Simulation summary

According to hybrid DFT (HSE06), a N atom occupying an O lattice site (site 1 of 9) in La5YO9 in Cm, #8 (site fraction 1/18) has a calculated widest gap near the Fermi level of 2.462 eV, a calculated gap between filled and empty levels of 2.248 eV, a net spin moment of the cell of 1 μB and a largest spin moment on one atom of 0.701 μB.
At the DFT (PBEsol) level, strontium titanate in P4/mmm, #123 (ε_biaxial = +1%, strain plane (001)) shows a calculated widest gap near the Fermi level of 1.760 eV and a calculated gap between filled and empty levels of 1.760 eV. When unstrained SrTiO3 (cubic perovskite, Pm-3m) is measured, the band gap is 3.2 eV.
At the PBE0@PBE level, neutral Si on the Ge site in Ge3Si3N8 in P-6, #174 (28 atoms/cell) shows a calculated widest gap near the Fermi level of 5.580 eV and a calculated gap between filled and empty levels of 5.580 eV.
According to r2SCAN0, MgZnO2 in P3m1, #156 has a calculated widest gap near the Fermi level of 4.584 eV and a calculated gap between filled and empty levels of 4.584 eV. In experiments on Mg0.5Zn0.5O (alloy), the band gap is 4.5 eV (film, metastable solid solution).
According to hybrid DFT (HSE06), CdZn5O6 in P3m1, #156 has a calculated widest gap near the Fermi level of 1.677 eV and a calculated gap between filled and empty levels of 1.677 eV.
According to vdW-DF-C09, a Cd atom occupying a Ga lattice site (site 1 of 3) in InGa3Se3S in P3m1, #156 (3.7% Cd doping) has a calculated widest gap near the Fermi level of 0.324 eV and a calculated gap between filled and empty levels of 0.000 eV.
According to DFT (r2SCAN), the neutral O vacancy (site 2 of 2) in CaPbMo2O8 in I-4, #82 (24 atoms/cell) has a calculated widest gap near the Fermi level of 1.806 eV and a calculated gap between filled and empty levels of 1.030 eV.
According to HSE06@PBE, a neutral Se vacancy (next to 3 W) in WMoSe4 in P-6m2 (24-atom cell) has a calculated widest gap near the Fermi level of 1.076 eV and a calculated gap between filled and empty levels of 1.076 eV. In the lab, Mo0.5W0.5Se2 (monolayer, P63/mmc) shows an optical gap of 1.57 eV (monolayer, 300 K, photoluminescence).
At the PBE0 level, In3GaSe2S2 in P3m1, #156 shows a calculated widest gap near the Fermi level of 2.032 eV and a calculated gap between filled and empty levels of 2.032 eV.
According to HSE06@PBE, a neutral native Se interstitial in γ-gallium selenide in R3m, #160 (28 atoms/cell) has a calculated widest gap near the Fermi level of 1.298 eV and a calculated gap between filled and empty levels of 1.298 eV. As measured, undoped GaSe (R3m) has a band gap of 2.1 eV (Photoluminescence).
According to r2SCANh, beta-Si3N4 in P63/m has a calculated widest gap near the Fermi level of 5.775 eV and a calculated gap between filled and empty levels of 5.775 eV. Experiment gives Si3N4 (amorphous) a band gap of 5.0 eV (298 K).
According to hybrid DFT (HSE06), neutral Mg on the Mn site in MgMnF4 in Cmmm, #65 (24 atoms/cell) has a calculated widest gap near the Fermi level of 5.238 eV, a calculated gap between filled and empty levels of 5.238 eV, a net spin moment of the cell of 15 μB and a largest spin moment on one atom of 4.661 μB.
According to DFT (r2SCAN), the neutral Si vacancy (site 1 of 2) in HfThSi2O8 in I-4m2, #119 (36 atoms/cell) has a calculated widest gap near the Fermi level of 3.394 eV and a calculated gap between filled and empty levels of 3.394 eV.
At the HSE06@PBE level, K3TaO8 in I-42m, #121 shows a calculated widest gap near the Fermi level of 5.627 eV and a calculated gap between filled and empty levels of 5.627 eV.
At the RPBE level, CdZn2S3 in I-4m2, #119 shows a calculated widest gap near the Fermi level of 1.696 eV and a calculated gap between filled and empty levels of 1.696 eV.
At the DFT (r2SCAN) level, MnTiO3 in R3c shows a calculated widest gap near the Fermi level of 1.528 eV and a calculated gap between filled and empty levels of 1.528 eV.
According to LAK, a Ga atom occupying a Ge lattice site (site 1 of 5) in Ge5SiN8 in Pm, #6 (site fraction 1/10) has a calculated widest gap near the Fermi level of 3.172 eV and a calculated gap between filled and empty levels of 0.000 eV.
According to DFT (r2SCAN), an Al atom occupying a Hg lattice site in Cd3HgS2Se2 in Pm, #6 (site fraction 1/4) has a calculated widest gap near the Fermi level of 0.730 eV and a calculated gap between filled and empty levels of 0.000 eV.
At the PBE+D3(BJ) level, W3MoS8 in Pmm2, #25 shows a calculated widest gap near the Fermi level of 0.795 eV and a calculated gap between filled and empty levels of 0.795 eV. Experiment gives Mo0.25W0.75S2 (alloy, P63/mmc) an optical gap of 1.9 eV (1 layer, reflectance contrast at room temperature).
At the HSE03 level, As substituting for Te (6-fold site) in a sheet of Sb2Te3 (under -2% of biaxial strain in its plane, 8.33% As) shows a calculated widest gap near the Fermi level of 0.810 eV and a calculated gap between filled and empty levels of 0.000 eV.
According to r2SCAN+D3(BJ), HfSn3S8 in Cm, #8 has a calculated widest gap near the Fermi level of 0.619 eV and a calculated gap between filled and empty levels of 0.619 eV.
According to HSE06+D3(BJ)-ATM, HfZrTi2O8 in P2 has a calculated widest gap near the Fermi level of 4.396 eV and a calculated gap between filled and empty levels of 4.396 eV.
At the MS2 level, 2H-aluminum phosphide shows a calculated widest gap near the Fermi level of 2.409 eV and a calculated gap between filled and empty levels of 2.409 eV. Measurements on AlP (F-43m) find a band gap of 2.45 eV (300 K, indirect absorption edge).
At the DFT (r2SCAN) level, a neutral Ge vacancy in β-Ge3N4 in P63/m (28-atom cell) shows a calculated widest gap near the Fermi level of 0.892 eV and a calculated gap between filled and empty levels of 0.027 eV.
At the DFT (r2SCAN) level, Cd4SSeTe2 in R3m, #160 shows a calculated widest gap near the Fermi level of 0.487 eV and a calculated gap between filled and empty levels of 0.487 eV.
At the r2SCAN+D3(BJ) level, a F atom occupying an O lattice site in columbite-type tin dioxide (12.5% F doping) shows a calculated widest gap near the Fermi level of 1.125 eV and a calculated gap between filled and empty levels of 0.000 eV. In the lab, SnO2 (Pbcn) shows a band gap of 3.74 eV (film, optical transmission).
At the rSCAN level, a Zn atom occupying a Cu lattice site (site 4 of 4) in copper(I) iodide in R3m, #160 (25% Zn doping) shows a calculated widest gap near the Fermi level of 0.666 eV and a calculated gap between filled and empty levels of 0.000 eV. As measured, undoped CuI (zincblende, F-43m) has a band gap of 3.12 eV (direct, T up to about 10 K).
According to DFT (r2SCAN), Ga3AlAs4 in P-42m (under -1.2% of biaxial strain in the (001) plane) has a calculated widest gap near the Fermi level of 1.345 eV and a calculated gap between filled and empty levels of 1.345 eV. Experiment gives Ga0.75Al0.25As (alloy, F-43m) a band gap of 1.81 eV (film, 300 K, direct, reflectivity).
At the vdW-DF-cx level, Sr substituting for K in rhombohedral KNbO3 in R3m (14.3% Sr) shows a calculated widest gap near the Fermi level of 1.589 eV and a calculated gap between filled and empty levels of 0.000 eV.
At the WC level, neutral Se on the Hg site in defect chalcopyrite mercury gallium selenide in I-4, #82 (35 atoms/cell) shows a calculated widest gap near the Fermi level of 0.835 eV and a calculated gap between filled and empty levels of 0.835 eV. Measurements on undoped HgGa2Se4 (defect chalcopyrite, I-4) find a band gap of 1.95 eV (298 K).
At the DFT (PBE) level, wurtzite CdS in P63mc shows a calculated widest gap near the Fermi level of 1.087 eV and a calculated gap between filled and empty levels of 1.087 eV. Measurements on it find a band gap of 2.42 eV (hexagonal).
According to HSE06@PBE, W2S3Te in P3m1, #156 has a calculated widest gap near the Fermi level of 0.984 eV and a calculated gap between filled and empty levels of 0.984 eV.